DFT results

When Cu9NiPt2 (P4/mmm) is calculated with MACE-MPA-0 (machine-learned potential), the Voigt–Reuss–Hill shear modulus is 58.16 GPa, the E_VRH is 154.8 GPa, the elastic stiffness constant C11 is 194.6 GPa, the elastic stiffness constant C12 is 131.0 GPa, the elastic stiffness constant C13 is 133.8 GPa and the elastic stiffness constant C33 is 188.3 GPa.
We ran PET-OMat-S (machine-learned potential) on AlAs2FeO6 (R3m) and found that its volume is 12.5 Å³ per atom.
We ran GGA-PBE on LaScTaNbO8 (I-4) and found that its electron band mass is 2.48 mₑ.
When ordered Ta0.5Nb0.5 (Cmme) is calculated with GGA-PBE, the formation energy per atom is 0.00 eV atom⁻¹.
When ThP2 (Pnma) is calculated with GGA-PBEsol, the volume is 21.1 Å³ per atom.
When BaMn2O6Sr (P-6m2) is calculated with GGA-PBEsol (remark: not the ground state), the largest local magnetic moment (spin contribution) is 2.392 μB.
When CuGaI3Br (Cm) is calculated with PBE+D3(BJ), the volume is 29.4 Å³ per atom.
We ran rVV10 on a neutral missing sulfur atom in C2CoN2S2 (C2/m) (periodic cell with 28 atoms) and found that its net spin magnetic moment per cell is 4 μB and its largest local magnetic moment (spin contribution) is 0.804 μB.
We ran PW91 on rocksalt PbTe(001) surface (film 12.9 angstroms in thickness) (remark: doubtful: the k-points may have missed a band edge, or a crossing of bands) and found that its calculated minimum direct band gap is 1.242 eV. When bulk PbTe (rocksalt, Fm-3m) is measured, the smallest direct gap is 0.32 eV (300 K).
We ran GGA-PBEsol on AlB2-type ScB2 (P6/mmm) and found that its calculated bandgap energy is 0.00 eV. When it is measured, the band gap is 0 eV (a metal, no gap).
We ran HSE on O2Ti-II(001) surface (Pbcn) (film 9.8 angstroms in thickness) and found that its valence band maximum below the vacuum level is 7.98 eV. Experimentally, O2Ti (P42/mnm) has an ionisation energy of 7.57 eV (single crystal, (001) face, UPS work function plus XPS valence-band edge).
We ran GGA-PBE on a gallium atom occupying a silicon lattice site in MnP-type PtSi (1-in-16 replacement) (remark: doubtful: it includes the strain energy of another functional's geometry) and found that its energy of substitution is -0.32 eV.